Compound  Space group  Case  Functional  Remark  Result  experimental value
trigonal Cu$_2$ZnSnO$_4$  P$\bar{3}$m1, No. 164  -  DFT-LDA  doubtful  N(E) within ~0.2 eV of E$_F$ 0.473 states/eV per atom  -
GeSiO4  P321  -1% biaxial strain in the (0001) plane  PBE+D3  -  computed minimum direct band gap 4.063 eV  -
TiMoN  F222  -  DFT (PBE)  -  cell volume per atom 12.1 Å3/atom  -
cubic K₂NaSbCl₆  Fm-3m  -  mBJ  -  computed energy band gap 3.88 eV  -
PtSi  Pm-3m  -  DFT (PBE)  -  cell volume per atom 14.6 Å3/atom  PtSi (Pnma): volume = 14.95 Å³/atom (diffraction)
NbMnB4  Pmmm  +1.5% uniaxial strain along [010]  DFT (PBEsol)  -  cell volume per atom 8.4 Å3/atom  -
trigonal CoPd  P3m1, No. 156  -1% (11$\bar{2}$0) biaxial strain  DFT (PBE)  -  (11$\bar{2}$0) out-of-plane strain 1.063 %  -
cubic Sc$_3$Tl  Pm$\bar{3}$m, No. 221  -  r2SCAN meta-GGA  without LO-TO splitting  ω$_{max}$(Γ) 229 cm^-1  -
C  -  sheet, +3% uniaxial strain along a shortest lattice vector, other dimensions held  DFT (PBE)  -  min. optical phonon freq. at Γ (imag. as negative) 870.4 cm^-1  -
hexagonal Lu$_2$Fe$_{12}$P$_7$  P$\bar{6}$, No. 174  -  DFT (PBE)  -  total magnetic moment per atom 0.03 μB per atom  -
trigonal In$_2$GaSe$_2$S$_2$  P3m1, No. 156  at p = 2 GPa  PBE+D3(BJ)  -  cell volume per atom 24.3 Å3/atom  -
NaCl-type CsCl  -  at p = 4 GPa  PBE+D3(BJ)  -  computed energy band gap 5.07 eV  CsCl (Pm-3m) at ambient pressure: band gap = 8.2 eV
cubic LiTlCl$_3$  Fm$\bar{3}$m, No. 225  -  MACE-MPA-0 (machine-learned potential)  -  cell volume per atom 33.9 Å3/atom  -
trigonal GeSi$_3$C$_3$Sn  P3m1, No. 156  -  MACE-MPA-0 (machine-learned potential)  doubtful: it relaxed to a cell whose proportions differ from the given one's by over 8%  min. optical phonon freq. at Γ (imag. as negative) 62.06 cm^-1  -
LaYO3  P3m1  +2.4% uniaxial strain along [1-100], other dimensions held  DFT (PBE)  -  average nearest-neighbor distance 2.341 Å; shortest La–neighbor distance in the first coordination shell 2.372 Å; maximum first-shell bond length around lanthanum 2.634 Å  -
ScInO3  R-3  -1% biaxial strain in the (0001) plane  DFT (PBEsol)  -  static dielectric constant ε$_0$ 13.1  -